Calculated properties

Within r²SCAN, CrOsRu4Ta6 (Immm) is found to have a mean atomic volume of 15.5 Å³ per atom. Within PBEsol, Lu2O2Sc (I4/mmm) (in the unit cell of Lu2BiO2) is found to have a Poisson's ratio from the Hill-averaged bulk and shear moduli of 0.267, a polycrystalline longitudinal elastic wave velocity vl of 3.446 km s⁻¹, a polycrystalline transverse sound velocity of 1.944 km s⁻¹ and an elastic-constant Debye temperature TD of 243.1 K. Within rev-vdW-DF2, NSbSe (P21/c) (biaxially strained by +2% in the (001) plane) is found to have a mean atomic volume of 31.9 Å³ per atom. Within r²SCAN, Ta4SnC2As (P-6m2) (+0.8% biaxial strain in the (0001) plane) is found to have a unit-cell parameter a of 3.326 angstrom, a c of 12.59 angstrom, a mass per unit volume of 12.96 g/cm³, a mean nearest-neighbour distance of 2.359 angstrom, a minimum first-shell distance around As of 2.653 angstrom and a longest As–X distance (X = first-shell neighbor) of 2.653 angstrom. Within PBEsol, Bi2O2Te (I4/mmm) (+1% strain applied along the [110] axis) is found to have a near-Fermi-level density of states (DOS, window half-width ≈ 0.2 eV) of 0.058 states/eV per atom, an E(ε) − E(0) of 0.763 meV/atom and a uniaxial stress (tension positive) of 1.355 GPa. Within r²SCAN, Co2CuMo4Ni (Pmm2) is found to have a ΔHf of 0.16 eV atom⁻¹. Within BEEF-vdW, MnNbSe5 (P21/m) (remark: not the ground state) is found to have a near-Fermi-level density of states (DOS, window half-width ≈ 0.4 eV) of 0.357 states/eV per atom, a near-EF spin polarization of 45.87 % and a largest local spin magnetic moment μ_spin of 3.463 μ_B. Within PBEsol+DMFT, Ni2Si2Zr (I4/mmm) is found to have a largest long-lived d-shell local moment in the paramagnetic state of 0.063 μ_B, a largest instantaneous d-electron local moment of 0.966 μ_B and a quasi-particle mass in units of the bare band mass of 1.139. Within HSE06+D3(BJ), C4H10F4GeS2 (P21/c) (P = 4.5 GPa) (remark: without LO-TO splitting) is found to have a highest optical phonon frequency at Γ of 3251 cm⁻¹. Within HSEsol, AlAuSe2 (I-42d) is found to have a theoretical direct band gap of 0.998 eV and a hole effective mass mh* harmonically averaged over directions of 0.287 m0. Within EV93, BrH4P (P4/nmm) is found to have a me* of 0.54 m0. Within SevenNet-0 (machine-learned potential), LuO6TaTi (P-31c) is found to have a GH of 71.41 GPa, a Young's modulus (Voigt–Reuss–Hill average) of 186.1 GPa, a C11 of 290.2 GPa, a C12 of 137.5 GPa, a C13 of 108.0 GPa and a C33 of 181.7 GPa. CuPdS6Sn2 (Cm) was studied in BEEF-vdW, where its total magnetic moment per atom equals 0.07 μ_B/atom. 2H-BaNiO3 (P63/mmc) (biaxially strained by -1% in the (11-20) plane) was studied in r²SCAN, where its hole effective mass mh* harmonically averaged over directions equals 2.041 m0, its E(ε) − E(0) equals 2.185 meV/atom and its mean in-plane stress σ∥ (positive = tensile) equals -2.371 GPa. Within MGGAC, Hf2O8Pb2Zr (C2/m) (remark: doubtful) is found to have a me* of 1.04 m0. Within HSE06, AlGaZn2 (C2/m) (biaxially strained by -2.4% in the (001) plane) is found to have a theoretical band-gap energy of 0.00 eV. Ni7Ti2 (C2/m) was studied in PBEsol, where its near-Fermi-level density of states (DOS, window half-width ≈ 0.2 eV) equals 0.976 states/eV per atom. HfS6Se2Sn3 (P3m1) (biaxially strained by +3% in the (10-10) plane) was studied in HSE03, where its theoretical band-gap energy equals 0.87 eV. AlMn3Te6 (Pm) was studied in v2-sregTM, where its near-Fermi-level density of states (DOS, window half-width ≈ 0.2 eV) equals 0.383 states/eV per atom, its near-EF spin polarization equals 46.95 % and its largest local spin magnetic moment μ_spin equals 3.572 μ_B. Within HSE06, AsGaIn2P2 (Cm) is found to have a theoretical direct band gap of 1.198 eV and a hole effective mass mh* harmonically averaged over directions of 0.171 m0. CuFeTa2 (P4/mmm) was studied in PBEsol, where its frequency of the lowest Γ-point optical mode (negative values denote imaginary frequencies) equals 94.58 cm⁻¹. Rh7Au2 (P-31m) was studied in SevenNet-l3i5 (machine-learned potential), where its C44 equals 51.62 GPa, its Poisson's ratio from the Hill-averaged bulk and shear moduli equals 0.373, its polycrystalline longitudinal elastic wave velocity vl equals 4.678 km s⁻¹, its polycrystalline transverse sound velocity equals 2.105 km s⁻¹ and its elastic-constant Debye temperature TD equals 285.6 K. Within r²SCAN, Ti2FeIr2PdZnGa (I212121) (-1.2% uniaxial strain along [100]) is found to have a mean atomic volume of 13.8 Å³ per atom. Within PBEsol, CMoNTi (R3m) is found to have a mean atomic volume of 9.8 Å³ per atom. Within HSE06, Eu2H6Mn (P-3m1) is found to have a largest local spin magnetic moment μ_spin of 6.811 μ_B. MgSn5Te6 (C2/m) was studied in r²SCAN, where its ΔHf equals -0.37 eV atom⁻¹. Within PET-MAD-S 1.6 (machine-learned potential), Al4As6BIn (P3m1) is found to have a mean atomic volume of 22.3 Å³ per atom. MoV8 (I4/mmm) was studied in MACE-MPA-0 (machine-learned potential), where its ΔHf equals -0.03 eV atom⁻¹. L10 CoPt was studied in PBEsol+SOC, where its total magnetic moment per atom equals 1.06 μ_B/atom. Experimentally, CoPt (P4/mmm) has a net moment of 1.2 μB/atom. Within HSE06, MoO8WZr (Cm) (P = 12 GPa) is found to have a theoretical band-gap energy of 4.42 eV. Within PET-MAD-S 1.6 (machine-learned potential), ClIMg4P2 (R-3m) (remark: without LO-TO splitting) is found to have a highest optical phonon frequency at Γ of 346 cm⁻¹. Ba3BiNa3Sb2 (P-62m) (shear strain of +3.6% between the [11-20] and [0001] directions) was studied in HSE06, where its theoretical direct band gap equals 1.252 eV, its hole effective mass mh* harmonically averaged over directions equals 0.271 m0, its E(ε) − E(0) equals 3.383 meV/atom and its shear component of the stress tensor equals 0.836 GPa.